Within GGA-PBE, SiO$_2$ (C2) is found to have a cell volume per atom of 17 Å^3/atom. As measured, SiO2 (P3221) has a volume of 12.54 Å³/atom (diffraction).

Within GW (G0W0 from PBE), vacancy-ordered double perovskite Cs$_2$TeCl$_6$ (+2% biaxial strain in the (001) plane) is found to have a calculated smallest valence-to-conduction band gap at the same k-point of 4.583 eV.

Hf$_2$SnPtS$_8$ (P2/m) was studied in PBE+D3(BJ), where its unit-cell edge length a equals 6.233 Å, its b equals 3.605 Å, its unit-cell edge length c equals 11.21 Å, its ρ$_{calc}$ equals 6.114 g cm⁻³, its nearest-neighbor distance averaged over all atoms equals 2.479 Å and its β angle of the conventional unit cell equals 90.15 °.

Within GGA-PBEsol, WPtS2Se2 (Imm2) is found to have a DOS within ~0.4 eV of E$_F$ of 0.495 states/eV per atom.

Within rigid-ion Morse (force field), Ca$_2$ZrTiO$_6$ (P4mm) is found to have a bulk modulus K of 154 GPa.

Within WC, Fe$_3$IrPt$_3$Ni$_5$ (Pmmm) is found to have a DOS within ~0.4 eV of E$_F$ of 1.029 states/eV per atom, a spin polarization near the Fermi level of -36.57 % and a maximum local spin moment of 2.968 μB.

Within MACE-MPA-0 (machine-learned potential), HfCr$_5$CN$_5$ (P3m1) is found to have a lowest ω$_{opt}$(Γ) (< 0 if imaginary) of 72.77 cm-1.

Within rev-vdW-DF2, Sn$_3$Ge$_5$Se$_7$Te (Pm) (+1.8% shear strain between [100] and [010]) is found to have a hole eff. mass (directional harmonic avg.) of 0.357 m_0, an E$_{strain}$ of 0.994 meV/atom and a shear component of the stress tensor of 0.693 GPa.